1. Au1 Hf1 Nb1 Ta1 [F-43m]: OFR2 atomic volume 18.0 Å³ per atom
2. Ba1 Ca2 P2 [P-3m1], +1.5% uniaxial strain along [11-20]: r2SCAN meta-GGA atomic volume 31.1 Å³ per atom
3. In2Ga4AlP7 [Imm2], +1% uniaxial strain along [100]: PET-MAD-S 1.6 (machine-learned potential) atomic volume 21.9 Å³ per atom
4. Y2ZnSb [Amm2]: DFT (PBEsol) atomic volume 24.5 Å³ per atom
5. xenotime yttrium phosphate: PET-OMAD-S (machine-learned potential) atomic volume 11.9 Å³ per atom [observed: volume = 11.94 Å³/atom (diffraction)]
6. Ga4 In1 P1 Sb4 [I-4]: BEEF-vdW atomic volume 29.6 Å³ per atom
7. HgZnSSe [P3m1], +1% biaxial strain in the (0001) plane: AM05 atomic volume 24.4 Å³ per atom
8. Au1 Pd1 Ti1 [I4mm], -1% biaxial strain in the (110) plane: HSE06 hybrid DFT atomic volume 15.6 Å³ per atom
9. Ag2 B1 Ga1 O4 [I-4], +0.75% biaxial strain in the (001) plane: N12-SX atomic volume 11.4 Å³ per atom
10. B1 Co3 Hf1 [Pm-3m]: MS2 atomic volume 11.0 Å³ per atom
11. titanium monoselenide (TiSe) [P63/mmc], -1% uniaxial strain along [0001]: DFT-LDA atomic volume 16.5 Å³ per atom [observed: unstrained TiSe (P63/mmc): volume = 17.06 Å³/atom (diffraction)]
12. HgSc2SeTe3 [P1]: DFT-LDA atomic volume 31.9 Å³ per atom
13. skippenite (Bi2Se2Te), -0.75% biaxial strain in the (0001) plane: DFT-LDA atomic volume 28.8 Å³ per atom [observed: unstrained Bi2Se2Te (R-3m): volume = 29.43 Å³/atom (diffraction)]
14. Ti4C2AsP [P-6m2]: PET-OMAD-S (machine-learned potential) atomic volume 12.6 Å³ per atom
15. Al1 As1 Ni6 [P4/mmm]: DFT (PBEsol) atomic volume 10.9 Å³ per atom
16. Be1 Br2 Cl2 Cu2 [Fmm2]: GFN1-xTB (tight binding) atomic volume 23.3 Å³ per atom
17. Al1 As1 B3 P3 [Amm2], at 1.5 GPa: WC atomic volume 14.1 Å³ per atom
18. In2Ga3As2Sb3 [R3m], +1% biaxial strain in the (10-10) plane: r2SCAN+rVV10 atomic volume 28.8 Å³ per atom
19. 2H-germanium: GFN1-xTB (tight binding) atomic volume 24.4 Å³ per atom [observed: Ge (Fd-3m): volume = 22.63 Å³/atom (diffraction)]
20. As1 P1 Sc2 Se8 [C2]: rVV10 atomic volume 26.0 Å³ per atom
21. Cd5Se2Te3 [R3m]: MS1 atomic volume 32.7 Å³ per atom
22. Co1 Ge2 Ir1 La1 [I-4m2]: r2SCAN-L atomic volume 18.1 Å³ per atom
23. Hg1 Mg1 Pb2 Te4 [Pm]: r2SCAN meta-GGA atomic volume 36.5 Å³ per atom
24. Ti2C [P-31m]: r2SCAN meta-GGA atomic volume 13.0 Å³ per atom